Calculated properties

Within DFT-r2SCAN, GaAl3Se6 (P3) is found to have a density of 3.16 g/cm³, an energy above competing phases of 13 meV/atom and a cohesive energy of 3.79 eV/atom.
Within DFT-r2SCAN, ScTi2B2N2 (P-6m2) (remark: the magnetic order is undecided) is found to have a largest atomic moment of 0.43 μB, a magnetisation of 0.07 T, a size of the spin polarisation at Fermi level of 30 % and a lead of parallel spins over the best other order of 0.0 meV per magnetic atom.
As$_{4}$Sr$_{3}$ (Fdd2) was studied in G0W0 with spin-orbit coupling, where its calculated band gap equals 1.31 eV.
Within DFT-r2SCAN, AsSY (Pnma) is found to have a density of 5.13 g/cm³ and a cohesive energy of 5.01 eV/atom.
Ba3Cr2MoO9 (P63/mmc) was studied in r2SCAN+U, at 300 K with vibrations, where its volume at 300 K with vibrations by r2SCAN+U equals 13.29 Å³ per atom.
Within r2SCAN+rVV10, Ga$_{2}$GeP$_{4}$Zn (I$\bar{4}$2m) (temperature: 300) is found to have a lattice thermal conductivity along c at 300 K by the Boltzmann equation in r2SCAN of 59.45 W/(m K) and a rise in the lattice thermal conductivity in r2SCAN with dispersion forces at 300 K with one isotope of each element of 9.8 %.
Within DFT-r2SCAN, γ-CuI (F-43m) is found to have an energy of formation of -0.19 eV per atom. Experimentally, CuI (F-43m) has a formation enthalpy of -68.2 kJ/mol (298 K).
Within r2SCAN+rVV10, B$_{2}$C$_{2}$Mg$_{3}$O$_{12}$Si (C2) is found to have a bulk modulus of 160 GPa.
a spinel Fe$_{2}$O$_{4}$Zn(311) slab (Fd$\bar{3}$m) was studied in r2SCAN+U (remark: may be polar), where its surface energy equals 1.39 J/m².
CdCu$_{2}$SSe$_{3}$Si (Cm) was studied in DFT-r2SCAN, where its density equals 5.18 g/cm³, its energy above competing phases equals 7 meV/atom and its cohesive energy equals 3.52 eV/atom.
PbS$_{2}$Sn (P2$_{1}$/c) (temperature: 300) was studied in r2SCAN+rVV10, where its lattice thermal conductivity in its best direction at 300 K by the Boltzmann equation in r2SCAN equals 1.62 W/(m K), its mean lattice thermal conductivity with one isotope of each element at 300 K by the Boltzmann equation in r2SCAN equals 1.33 W/(m K), its share of the heat-carrying phonons' scattering that is by four-phonon collisions at 300 K by the Boltzmann equation in r2SCAN equals 8.8 %, its free path beyond which half of the heat is carried at 300 K by the Boltzmann equation in r2SCAN equals 20.9 nm, its lattice thermal conductivity along a at 300 K by the Boltzmann equation in r2SCAN equals 1.62 W/(m K) and its lattice thermal conductivity along b at 300 K by the Boltzmann equation in r2SCAN equals 1.45 W/(m K). When PbS2Sn (alloy, Pnma) is measured, the thermal conductivity is 1.16 W/(m K) (in the basal plane, 295 K).
Within DFT-HSE06, Cs2(NO3)(N3) (P21) is found to have a calculated least direct gap of 3.85 eV and a calculated band gap with spin-orbit coupling of 3.75 eV.
Within DFT-r2SCAN, C11b NbSi$_{2}$ is found to have an energy of formation of -0.42 eV per atom. Experiment gives NbSi2 (P6222) a formation enthalpy of -32.1 kcal/mol (298 K).
Within Boltzmann transport with scattering in proportion to the density of states (r2SCAN's bands fitted to HSE06's, with spin-orbit coupling), ordered Sn$_{0.75}$Ge$_{0.25}$ (Pna2$_{1}$) (temperature: 300, bands: hse06, doping: 20) is found to have a Seebeck coefficient with 10²⁰ electrons per cm³ at 300 K, with scattering in proportion to the density of states of 5 μV/K and a Seebeck coefficient with 10²⁰ holes per cm³ at 300 K, with scattering in proportion to the density of states of 43 μV/K.
Within DD-RSH-CAM with spin-orbit coupling, AgCsTe (P6$_{3}$/mmc) is found to have a calculated band gap of 1.77 eV.
CsSiTe$_{4}$TlZn (C2/c) (temperature: 300) was studied in DFT-r2SCAN, where its lattice thermal conductivity in its best direction at 300 K by the Boltzmann equation in r2SCAN equals 0.29 W/(m K), its mean lattice thermal conductivity with one isotope of each element at 300 K by the Boltzmann equation in r2SCAN equals 0.24 W/(m K), its share of the heat-carrying phonons' scattering that is by four-phonon collisions at 300 K by the Boltzmann equation in r2SCAN equals 17.5 %, its free path beyond which half of the heat is carried at 300 K by the Boltzmann equation in r2SCAN equals 7.3 nm, its lattice thermal conductivity along a at 300 K by the Boltzmann equation in r2SCAN equals 0.29 W/(m K) and its lattice thermal conductivity along b at 300 K by the Boltzmann equation in r2SCAN equals 0.24 W/(m K).